Computed values

cubic K2RuZnC6N6 (Fm-3m) | LDA | calculated minimum vertical band gap: 3.956 eV
h-boron nitride, [1-100]–[0001] shear strain: +4.5% | r2SCAN | calculated minimum vertical band gap: 5.124 eV [experiment: BN (hexagonal (h-BN), P63/mmc): smallest direct gap = 6.45 eV (film, doped, 300 K, photocurrent excitation spectroscopy)]
hexagonal Ga2TeS (P63mc), under 1 GPa | HSE06+D3 | calculated minimum vertical band gap: 1.404 eV
rhombohedral MgCd2Zn2S5 (R3m) | WC | calculated minimum vertical band gap: 1.467 eV
orthorhombic PdF4 (palladium tetrafluoride) (Fdd2), (001) in-plane biaxial strain of +1.6% | HISS | calculated minimum vertical band gap: 3.949 eV
rhombohedral B5P3Sb2 (R3m), (0001) in-plane biaxial strain of +2% | HSEsol | calculated minimum vertical band gap: 1.603 eV
rhombohedral Cd5S2Te3 (R3m) | HSEsol | calculated minimum vertical band gap: 0.778 eV
trigonal In2AlN3 (P-3m1), under 6 GPa | r2SCAN | calculated minimum vertical band gap: 1.896 eV
tetragonal Al5P2As3 (I-4m2) | MGGAC | calculated minimum vertical band gap: 2.386 eV
zinc-blende gallium antimonide (F-43m), (001)-plane biaxial strain: +2%, cell clamped out of plane | HSE06 | calculated minimum vertical band gap: 0.400 eV | energy difference ΔE with respect to the unstrained lattice: 7.855 meV per atom | average in-plane stress (σxx + σyy)/2 (tensile > 0): 2.377 GPa [experiment: unstrained GaSb (zinc-blende, F-43m): band gap = 0.68 eV (direct)]
trigonal Al3BN3P (P3m1), at the lattice parameters of Ga3BN3P | HISS | calculated minimum vertical band gap: 2.758 eV
orthorhombic MgZnO2 (Pmmn), (100) in-plane biaxial strain of +2% | LDA | calculated minimum vertical band gap: 2.633 eV [experiment: MgZnO2 (alloy, P63mc): band gap = 4.5 eV (film)]
cubic TiRuIrIn (F-43m) | HSE06 (remark: doubtful) | calculated minimum vertical band gap: 0.325 eV
monoclinic GeSi3C3Sn (Cm), (010)-plane biaxial strain: +1%, cell clamped out of plane | HSE12s | calculated minimum vertical band gap: 0.701 eV
orthorhombic LiNO2 (Imm2) | revPBE0 | calculated minimum vertical band gap: 5.196 eV
tetragonal AgCd2InS4 (I-42m), (001) in-plane biaxial strain of -4.5% | DD-r2SCANH | calculated minimum vertical band gap: 2.066 eV
tetragonal MgZn2O3 (I4/mmm), (001)-plane biaxial strain: +2.25%, cell clamped out of plane | HSE06 | calculated minimum vertical band gap: 4.034 eV [experiment: MgZn2O3 (alloy, P63mc): band gap = 3.99 eV (film, optical transmission)]
Ca3STe2 (P-3m1) | GW (G0W0 from LDA) | calculated minimum vertical band gap: 3.376 eV
tetragonal Ba2MgF6 (I4/mmm), (001) in-plane biaxial strain of -0.75% | HSE06 | calculated minimum vertical band gap: 8.952 eV
InGaAl3N5 (R3m), +3% biaxial strain in the (0001) plane | r2SCAN | calculated minimum vertical band gap: 1.771 eV
rhombohedral SrCa2TeO6 (R-3) | PBEsol+D3(BJ) | calculated minimum vertical band gap: 3.757 eV
orthorhombic In5Sb3Te3 (Pmm2) | CAM-B3LYP | calculated minimum vertical band gap: 3.053 eV
GaAlAsSb (P3m1), at 2 GPa | HSE06 | calculated minimum vertical band gap: 0.992 eV
cubic SiF4 (tetrafluorosilane) (I-43m), under 6 GPa | rVV10 | calculated minimum vertical band gap: 8.320 eV